Calculations on a (110) slab of CdSr (ca. 11 Å thick, outermost strontium exchanged for calcium) with LDA (VWN) yield a DOS within ~0.2 eV of E$_F$ of 0.849 states/eV per atom.
Calculations on Cu3Sn in P63/mmc with DFT-PBEsol yield a DOS within ~0.4 eV of E$_F$ of 0.257 states/eV per atom.
Calculations on Al substituting for Sn (site 1 of 3) in SnSiC2 in P3m1 (1 in 9) with DFT (LDA) (remark: doubtful) yield a total spin moment per cell of 0.141 Bohr magnetons and a largest local magnetic moment (spin contribution) of 0.015 Bohr magnetons.
With DFT-PBE, we obtain for the (001) surface of Ni3In2Bi2 in C2/m (10.4 Å film) an E$_{surf}$ of 0.69 J/m2.
Calculations on a neutral Al antisite on the Sb site in rhombohedral Al$_2$PSb in R3m, rhombohedral (28-atom supercell, elemental reference states) with DFT-PBEsol yield an energy of formation of 2.08 eV.
Calculations on monoclinic MoSTe in Cm, monoclinic with rVV10 yield an a of 13.94 Å, a b of 3.406 Å and a unit-cell edge length c of 10.13 Å.
Calculations on the (010) surface plane of orthorhombic Ni$_2$GeSi in Pmc2$_1$, orthorhombic (slab thickness = 5.6 Å) with DFT-PBEsol yield a ⟨d$_{NN}$⟩ of 2.260 Å, a z$_{max}$ − z$_{min}$ of the slab's atomic positions of 4.154 Å and a shortest interatomic distance d$_{min}$ of 2.218 Å.
Calculations on C in Fd-3m with DFT-PBEsol yield an a of 3.557 Å, a volumetric mass density of 3.546 g cm⁻³, a ⟨d$_{NN}$⟩ of 1.540 Å and a smallest separation between two non-hydrogen atoms of 1.540 Å. Experimentally, it has a = 3.567 Å (diamond) and a density of 3.53 g/cm³ (diamond, 298 K).
With DFT-PBE, we obtain for the (11$\bar{2}$0) surface plane of trigonal ZnCd$_2$Te$_3$ in P3m1, trigonal (slab thickness = 4.6 Å) an E$_{surf}$ of 0.15 J/m2.
With rSCAN, we obtain for the (11$\bar{2}$0) surface plane of rhombohedral GaInAsBi in R3m, rhombohedral (slab thickness = 8.9 Å) (remark: doubtful: it includes the strain energy of another functional's geometry) an E$_{surf}$ of 0.43 J/m2.
Calculations on L10 PdAg in P4/mmm, tetragonal with DFT-PBEsol yield a cell volume per atom of 15.5 Å3/atom.
Calculations on trigonal Sn$_3$Si$_5$GeC$_9$ in P31m, trigonal with DFT-PBEsol yield a K$_0$ of 181 GPa.
Calculations on F substituting for O in Cu2O in Pn-3m (1 in 8) with DFT-PBEsol yield an energy of substitution of 1.42 eV.
With DFT-r2SCAN, we obtain for the (10-10) surface of Au5CuSn6 in P-3m1 (3.7 Å film) (remark: doubtful: it includes the strain energy of another functional's geometry) an E$_{surf}$ of 0.56 J/m2.
With PET-OMat-S+D3(BJ) (machine-learned potential), we obtain for the (11$\bar{2}$0) surface plane of rhombohedral Zn$_2$SSe in R3m, rhombohedral (slab thickness = 5.9 Å) an E$_{surf}$ of 0.62 J/m2.
With DFT-PBEsol, we obtain for the (11-20) surface of CuPt-ordered InGaSb2 in R3m (4.5 Å film) an ionization potential of 4.84 eV.
With DFT-PBEsol, we obtain for rhombohedral Ga$_2$InAlO$_6$ in R3, rhombohedral an E$_{form}$ of -2.14 eV atom⁻¹.
With PBE+D3(BJ), we obtain for a freestanding sheet of monoclinic BiSb$_3$Te$_6$ in Cm, monoclinic (1-layer) a cleavage energy E$_{cl}$ of 0.46 J/m2.
With rigid-ion Morse (force field), we obtain for the (001) surface plane of pyrite-type tin(IV) oxide (slab thickness = 7.7 Å) an E$_{surf}$ of 2.28 J/m2.
With BLYP, we obtain for the (010) surface plane of orthorhombic TiGeO$_4$ in Cmmm, orthorhombic (slab thickness = 9.8 Å) an electron affinity (EA) of 6.45 eV.
Calculations on Cu2InAlO4 in C2/m with DFT-PBE (remark: doubtful) yield a directionally averaged hole effective mass (harmonic mean) of 2.946 m0.
With DFT-r2SCAN, we obtain for Sr incorporated on the Ba sublattice (5-fold site) in hexagonal PbAl$_5$Ba$_5$ in P$\bar{6}$m2, hexagonal (1 out of 15) a DOS within ~0.4 eV of E$_F$ of 0.369 states/eV per atom.
With PBE+D3(BJ), we obtain for a freestanding sheet of trigonal ZrSeTe in P3m1, trigonal (1-layer) a WF of 4.87 eV.
With DFT-r2SCAN, we obtain for Hf2CoCuGe2 in R3m (remark: doubtful) a directionally averaged hole effective mass (harmonic mean) of 0.547 m0.
With DFT-HSE06, we obtain for the (11$\bar{2}$0) surface plane of trigonal Bi$_2$Mg$_2$Sr in P$\bar{3}$m1, trigonal (slab thickness = 9.6 Å) an electron affinity (EA) of 3.13 eV.
With DFT-PBE, we obtain for tetragonal Mg$_2$CaLi in P4/mmm, tetragonal an E$_{form}$ of -0.06 eV atom⁻¹.
Calculations on monoclinic In$_2$VMn$_3$B$_4$ in Cm, monoclinic with DFT-PBE (remark: doubtful) yield an E$_{form}$ of -0.21 eV atom⁻¹.
Calculations on the (11$\bar{2}$0) surface plane of trigonal lanthanum yttriate (LaYO$_3$) in P3m1, trigonal (slab thickness = 3.8 Å) with DFT-PBEsol yield an ionization potential of 4.44 eV.
With PBE+D3(BJ), we obtain for P incorporated on the S sublattice (site 6 of 9) in monoclinic tantalum trisulphide in P2$_1$/m, monoclinic (1 out of 36) a DOS within ~0.4 eV of E$_F$ of 0.124 states/eV per atom.
With DFT-PBEsol, we obtain for L12 PtNi$_3$ (remark: doubtful: the average over energy may be far from the value at the Fermi level itself, and can even change the other way) a DOS within ~0.4 eV of E$_F$ of 1.494 states/eV per atom.
With DFT-PBEsol, we obtain for Zn incorporated on the Al sublattice in hexagonal AlRhTh in P$\bar{6}$2m, hexagonal (doped with 11.1% zinc) a DOS within ~0.4 eV of E$_F$ of 0.675 states/eV per atom.
With optB88-vdW, we obtain for a neutral missing In atom (site 2 of 3) in monoclinic GaInP$_2$ in Pm, monoclinic (24-atom supercell, elemental reference states) (remark: doubtful: it includes the strain energy of another functional's geometry) an energy of formation of 2.80 eV.